DFT results

Calculations on δ-titanium mononitride (+1% biaxial strain parallel to (001)) with MEAM (force field) yield a volume of 9.7 Å3/atom. As measured, unstrained TiN (Fm-3m) has a volume of 9.51 Å³/atom (diffraction).

Calculations on antiperovskite Ca3SnO (uniaxial [001] strain of +0.75%) with DFT-LDA yield a volume of 21.3 Å3/atom. In experiments on unstrained Ca3SnO (Pm-3m), the volume is 22.59 Å³/atom (diffraction).